First-principles data

RuCoPtSi6 [I4mm] was studied in PBEsol, where its density of states within about 0.2 eV of the Fermi level equals 0.399 states/eV per atom.
Within LDA, Co4Ni3Cu [Pmmm] (at 6 GPa) is found to have a density of states within about 0.2 eV of the Fermi level of 1.237 states/eV per atom, a spin polarisation near the Fermi level of -68.26 % and a largest spin moment on one atom of 1.520 μB.
Pb2AlTaO6 [P4/mmm] was studied in PBE (remark: doubtful), where its mean electron mass equals 0.42 m_e.
Within PBE+D3(BJ), VMoS2Se2 [P3m1] (-0.75% biaxial strain in the (0001) plane) is found to have a lattice constant a of 3.190 Å, a lattice constant c of 12.17 Å, a density of 5.712 g/cm³, a mean distance to the nearest neighbour of 2.410 Å, a shortest distance from V to its first shell of neighbours of 2.332 Å and a longest distance from V to its first shell of neighbours of 2.481 Å.
cubic SrTaO3 was studied in PBEsol, where its volume equals 13.0 Å³/atom.
Within PBEsol, Na2VNbO6 [Fm-3m] is found to have a volume of 11.2 Å³/atom.
A sheet of Ta3NbS8 (+3% biaxial strain in its plane) was studied in PBEsol, where its mean distance to the nearest neighbour equals 2.480 Å, its height between the outermost atoms equals 3.075 Å, its shortest distance from S to its first shell of neighbours equals 2.472 Å and its longest distance from S to its first shell of neighbours equals 2.508 Å.
fluorite-type CoSi2 [Fm-3m] (-3% biaxial strain in the (001) plane) was studied in r²SCAN, where its lowest optical phonon at the zone centre (negative if imaginary) equals 314.2 cm⁻¹.
Heusler FeCo2In (+3% biaxial strain in the (001) plane, other dimensions held) was studied in PET-OMat-S (machine-learned potential), where its energy relative to the unstrained cell equals 23.18 meV/atom and its mean in-plane stress, positive in tension equals 8.669 GPa.
SnS2 [I-42d] was studied in LDA, where its transverse speed of sound in a polycrystal equals 1.829 km/s and its elastic Debye temperature equals 206.9 K.
Within PBE+D3(BJ), WMoSe2Te2 [P-6m2] (+1.5% biaxial strain in the (0001) plane) (remark: doubtful) is found to have a hole mass (harmonic mean over directions) of 0.868 m_e.
GeSi3O8 [P2/m] was studied in PBEsol, where its lattice constant a equals 4.248 Å, its lattice constant b equals 2.734 Å, its lattice constant c equals 8.518 Å, its density equals 4.782 g/cm³, its mean distance to the nearest neighbour equals 1.792 Å and its β of the conventional cell equals 90.27 °.
Within PBE, SbIn2P3 [P-6m2] (remark: doubtful) is found to have a density of states within about 0.2 eV of the Fermi level of 0.380 states/eV per atom.
A 2D sheet of SnS was studied in PBE, where its mean electron mass equals 0.20 m_e.
Y2GaVO7 [Cm] (-0.75% uniaxial strain along [010]) was studied in PBEsol (remark: doubtful), where its hole mass (harmonic mean over directions) equals 4.059 m_e.
Within PBE, Ga3AlN4 [R-3m] (+1.5% biaxial strain in the (0001) plane, other dimensions held) is found to have a hole mass (harmonic mean over directions) of 0.724 m_e, an energy relative to the unstrained cell of 6.755 meV/atom and a mean in-plane stress, positive in tension of 8.246 GPa.
IrCuAl2 [P63mc] (-1.2% uniaxial strain along [1-100]) was studied in PBEsol, where its mean transverse strain equals 0.353 %.
M-YTaO4 [C2/c] was studied in r²SCAN, where its volume equals 12.3 Å³/atom. Measurements on YTaO4 (P2/c) find a volume of 12.22 Å³/atom (diffraction).
Within LDA, Cd3Mg4O7 [Imm2] (+0.5% uniaxial strain along [010]) is found to have a hole mass (harmonic mean over directions) of 1.325 m_e, an energy relative to the unstrained cell of 0.098 meV/atom and a uniaxial stress, positive in tension of 0.461 GPa.
Within PBEsol, K3TaNb2O9 [Cm] (-2% biaxial strain in the (100) plane) is found to have a volume of 12.5 Å³/atom.
Within PBEsol, InGaPSb [P3m1] (+2% biaxial strain in the (0001) plane) is found to have a density of states within about 0.2 eV of the Fermi level of 0.142 states/eV per atom, an energy relative to the unstrained cell of 6.524 meV/atom, a mean in-plane stress, positive in tension of 1.952 GPa and a mean Fermi velocity of 3.199 10⁵ m/s.
BiFeO3 [Pm-3m] was studied in PBEsol, where its volume equals 11.0 Å³/atom. Experiment gives BiFeO3 (R3c) a volume of 12.48 Å³/atom (diffraction).
InGa3Te4 [P3m1] (-0.75% uniaxial strain along [1-100]) was studied in rVV10, where its energy relative to the unstrained cell equals 0.297 meV/atom and its uniaxial stress, positive in tension equals -0.392 GPa.
TaW3C2 [P63/mmc] (at 8 GPa) was studied in PBE, where its density of states within about 0.4 eV of the Fermi level equals 0.641 states/eV per atom.